GGA-PBEsol run on YOsH₆ in R3̄m, rhombohedral finished: volume = 8.0 Å³/atom
PET-OMat-S (machine-learned potential) run on CdSiN2 in I-4m2 finished: volume = 20.3 Å³/atom
r²SCAN run on Na₄Be₄AsP₃ in Imm2, orthorhombic finished: volume = 17.5 Å³/atom
rSCAN run on Rh5Ir in P4/mmm finished: volume = 13.8 Å³/atom
r²SCAN+SOC run on HfVSn in I4/mmm, tetragonal finished: volume = 19.1 Å³/atom
PET-MAD-S 1.6+D3(BJ) (machine-learned potential) run on SbSe₂ in C2/m, monoclinic finished: volume = 28.0 Å³/atom
GGA-PBEsol run on BeZnSe₂ in Pna2₁, orthorhombic, at 6 gigapascals finished: volume = 18.1 Å³/atom
PET-OMat-S (machine-learned potential) run on Ni₂Si in P4/nmm, tetragonal finished: volume = 11.5 Å³/atom; vs measured: Ni2Si (P63/mmc): volume 10.22 Å³/atom (diffraction)
MACE-MPA-0 (machine-learned potential) run on Cu2Ir in Cmcm finished: volume = 12.9 Å³/atom
rVV10 run on In₄TeSe₂S in Cm, monoclinic, -1.5% (100) biaxial strain finished: volume = 30.9 Å³/atom
DFT-LDA run on NbSi₃CGe₃ in Pmm2, orthorhombic finished: volume = 18.4 Å³/atom
SevenNet-0 (machine-learned potential) run on BaBi2S3O3 in Cm finished: volume = 23.3 Å³/atom
r²SCAN run on C16 Zr2Ni in I4/mcm, +0.75% uniaxial strain along [110] finished: volume = 18.3 Å³/atom; vs measured: unstrained Zr2Ni (I4/mcm): volume 18.32 Å³/atom (diffraction)
r²SCAN+SOC run on B11 TiAu in P4/nmm, +0.8% uniaxial strain along [001] finished: volume = 16.8 Å³/atom; vs measured: unstrained TiAu (Pm-3m): volume 17.23 Å³/atom (diffraction)
r²SCAN+D4 run on Rb₄AuI₂Cl in P2/m, monoclinic finished: volume = 43.9 Å³/atom
r²SCAN run on Rb₂KBr₃ in P3̄m1, trigonal finished: volume = 39.7 Å³/atom